First-principles data

NiFe (space group P4/nmm), +1% biaxial strain in the (110) plane by PET-OMat-S (machine-learned potential) => mean atomic volume 11 Å^3/atom; vs expt.: unstrained NiFe (P4/mmm): volume = 11.49 Å³/atom (diffraction)
zinc-blende BP (space group F-43m) by CHGNet 0.3.0 (machine-learned potential) => mean atomic volume 12 Å^3/atom; vs expt.: volume = 11.68 Å³/atom (diffraction)
Ta2O5 (space group Pmmn), +2.25% uniaxial strain along [010] by PBEsol => directional harmonic mean hole mass ⟨1/m$_h$*⟩⁻¹ 2.224 m0, strain energy per atom 5.398 meV/atom, uniaxial stress (tension positive) 5.721 GPa
Al$_6$Se$_7$ (space group P2$_1$/m), -1% biaxial strain in the (100) plane by PBE => a 8.930 Å, b lattice parameter 3.785 Å, unit-cell parameter c 16.71 Å, density 4.268 g/cm^3, average distance from each atom to its closest neighbor 2.544 Å, minimum first-shell coordination distance d$_{min}$ of Se 2.482 Å
B2 LaMg (space group Pm-3m) by LDA => mean atomic volume 29 Å^3/atom; vs expt.: volume = 31.05 Å³/atom (diffraction)
Ta5NbN6 (space group Cm), -1% uniaxial strain along [010] by PBE => mean atomic volume 11 Å^3/atom
LaAlH$_6$ (space group R$\bar{3}$m), +1% biaxial strain in the (0001) plane, other dimensions held by GW (G0W0 from PBE) => calculated bandgap energy 3.7 eV
Hf2ZrMoN4 (space group P3m1), +2.4% shear strain between [1-100] and [0001] by PBEsol => electronic DOS in a window of about ±0.2 eV centered on the Fermi energy 0.394 states/eV per atom, strain energy per atom 3.068 meV/atom, shear stress σ$_s$ 3.635 GPa
Cd$_4$S$_2$SeTe (space group Cm) by PBEsol => directional harmonic mean hole mass ⟨1/m$_h$*⟩⁻¹ 0.196 m0
lead zirconate titanate 50/50 (space group Pmm2) by MACE-MPA-0+D3(BJ) (machine-learned potential) (remark: without LO-TO splitting) => top zone-centre optical mode 702 cm⁻¹
IrMn (space group P4/mmm), +3% uniaxial strain along [110] by PBEsol => electronic DOS in a window of about ±0.2 eV centered on the Fermi energy 0.978 states/eV per atom, ⟨v$_F$⟩ 4.863 10⁵ m/s, electron spin polarization in an energy window around E$_F$ 14.24 %
Al$_4$As$_3$PO$_{16}$ (space group I$\bar{4}$), +3% uniaxial strain along [001], other dimensions held by PBE => electron effective mass 0.67 m0